[HISS] Cd5Hg3Se6Te2 in R3m: calculated Eg^dir = 0.540 eV
[DFT (r2SCAN)] Cu2HgGa2S5 in Cm: ρ = 5.230 g cm⁻³, ⟨dNN⟩ = 2.298 Å, lattice parameter a = 19.91 Å, b = 3.785 Å, cell length c = 5.489 Å, β angle of the conventional unit cell = 105.6 degrees
[MACE-MPA-0 (machine-learned potential)] Co2 Ni3 Pt2 in R3m: elastic constant C44 = 78.51 GPa, Poisson's ratio νH in the Hill approximation = 0.310, vL (polycrystal) = 5.091 km s⁻¹, S-wave velocity of the polycrystalline material = 2.673 km s⁻¹, elastic Debye temperature θD = 381.3 K
[r2SCAN+SOC] FeAg3 in Pm-3m (remark: not the ground state; doubtful: the run may have ended in a false, metastable or unconverged electronic or spin state): magnetic moment per atom = 0.79 μB per atom
[CHGNet 0.3.0 (machine-learned potential)] La2Ni4InSi3 in P-4m2, -4.5% uniaxial strain along [100]: cell volume per atom = 17.1 Å^3/atom
[DFT (PBEsol)] F6 I1 Rb1 in R3̄m: elastic Debye temperature θD = 169.0 K
[r2SCAN-L] cobalt monoboride (CoB) in Pnma, +1.5% shear strain between [100] and [010] (remark: doubtful: the average over energy may be far from the value at the Fermi level itself, and can even change the other way): electronic density of states near the Fermi level (within about 0.2 eV) = 0.216 states/eV per atom
[hybrid DFT (HSE06)] La3 Mg2 O8 Y1 in Amm2: calculated Eg^dir = 4.154 eV
[DFT-LDA] LaOs2Cd2C in P4/mmm: electronic density of states near the Fermi level (within about 0.2 eV) = 0.629 states/eV per atom, Hill shear modulus = 89.64 GPa, Hill-averaged Young's modulus = 229.9 GPa, elastic constant C11 = 375.0 GPa, elastic constant C12 = 110.2 GPa, elastic constant C13 = 111.3 GPa
[DFT (PBEsol)] Be4 Bi3 Na1 in R3̄m: formation energy from the elements = 0.34 eV per atom
[SevenNet-l3i5 (machine-learned potential)] hcp cobalt in P6₃/mmc (remark: without LO-TO splitting): top zone-centre optical mode = 235 cm-1
[MACE-MPA-0+D3(BJ) (machine-learned potential)] Cd1 Hg1 O6 Zn4 in P3m1 (remark: without LO-TO splitting): top zone-centre optical mode = 559 cm-1
[vdW-DF2] Ag8 Al1 in I4/mmm: cell volume per atom = 19.6 Å^3/atom
[CHGNet 0.3.0+D3(BJ) (machine-learned potential)] C₂₀H₁₄F₄O₄ in P1̄, at 0.5 GPa: cell volume per atom = 9.4 Å^3/atom; vs experiment: C20H14F4O4 (P-1) at ambient pressure: volume = 10.56 Å³/atom (203 K, diffraction)
[vdW-DF-cx] Al8 As3 P1 Sb4 in C2 (remark: doubtful: it includes the strain energy of another functional's geometry): formation energy from the elements = -0.30 eV per atom
[SCAN] Al6 Cr6 Mn1 in Immm: calculated band gap = 0.00 eV
[DFT (PBEsol)] hcp nickel: lattice parameter a = 2.446 Å, cell length c = 4.014 Å, ρ = 9.370 g cm⁻³, ⟨dNN⟩ = 2.446 Å, shortest Ni–X distance (X in the first shell) = 2.446 Å, longest Ni–neighbour distance in the first coordination sphere = 2.454 Å; vs experiment: a = 2.5, c = 4.09 Å (α, hcp); Ni (fcc, Fm-3m): density = 8.8 g/cm³ (293 K)
[DFT (r2SCAN)] Cl5 H1 Si2 in P2₁/c: hole conductivity effective mass (directional harmonic mean) = 3.512 m₀
[SevenNet-l3i5 (machine-learned potential)] Cd4 Fe1 Hf1 in F4̄3m (remark: not the ground state): cell volume per atom = 20.1 Å^3/atom
[SevenNet-l3i5 (machine-learned potential)] Co8 Mo1 Ta2 W1 in P3m1: bulk elastic modulus = 253 GPa
[AM05] F4 H2 K3 Lu1 in C2/m: calculated band gap = 4.27 eV
[AM05] Ti3NiS6 in R-3, +0.8% biaxial strain in the (0001) plane: calculated band gap = 0.00 eV; vs experiment: unstrained Ni0.3333TiS2 (alloy): band gap = 0 eV (a metal, no gap)
[r2SCAN0] Ga1 Li1 Mn2 O6 in R3, spins ferromagnetic: magnetic moment per atom = 0.60 μB per atom
[hybrid DFT (HSE06)] iron(III) bromide (FeBr₃) in R3̄, at 2 GPa: calculated band gap = 2.27 eV